Within HSE06, intermetallic ScNi2 [Fd-3m, cubic] is found to have a V/N of 13.5 A^3/atom. Experimentally, it has a volume of 13.84 Å³/atom (diffraction). tungsten cobalt germanide (WCoGe) [P6_3mc, hexagonal] was studied in PBEsol, where its V/N equals 13.3 A^3/atom. Within LDA, intermetallic Ti2W3 [R-3m, rhombohedral] is found to have a V/N of 15.3 A^3/atom. Within PBEsol, sodium copper rhodium chloride (Na2CuRhCl6) [R3, rhombohedral] is found to have a V/N of 22.4 A^3/atom. Within r2SCAN, CaSr3S4 [P4/mmm] is found to have a V/N of 26.5 A^3/atom. Within LDA, B2PAs [P-4m2, tetragonal] (at 12 GPa) is found to have a V/N of 11.5 A^3/atom. intermetallic LaGa2 [P6/mmm, hexagonal] was studied in r2SCAN, where its V/N equals 23.9 A^3/atom. Experimentally, it has a volume of 23.72 Å³/atom (293 K, diffraction). Cd4SSe2Te [R3m, rhombohedral] was studied in PET-OMat-S (machine-learned potential), where its V/N equals 30.4 A^3/atom. Within BEEF-vdW, Ti2HgBr4 [C2/m] is found to have a V/N of 32.3 A^3/atom. hafnium niobium gallium nitride (HfNb3Ga2N2) [P3m1, trigonal] was studied in r2SCAN, where its V/N equals 14.4 A^3/atom. zinc nitride (ZnN6) [C2, monoclinic] (+1% strain applied along the [100] axis) was studied in r²SCAN+rVV10, where its V/N equals 13.5 A^3/atom. Within vdW-DF-C09, Sr2Zn4InGaGe2 [Amm2, orthorhombic] is found to have a V/N of 20.6 A^3/atom. Within PBEsol, Cs2KZrOH5 [I4mm, tetragonal] is found to have a V/N of 20.0 A^3/atom. Within PBEsol, scandium indium gallium nitride (Sc2InGaN4) [P4mm, tetragonal] is found to have a V/N of 11.2 A^3/atom. Within PBEsol, strontium selenide (SrSe3) [P-42_1m, tetragonal] is found to have a V/N of 24.6 A^3/atom. Within PET-OMAD-S (machine-learned potential), BaCu2Si2N [Fmmm, orthorhombic] is found to have a V/N of 16.2 A^3/atom.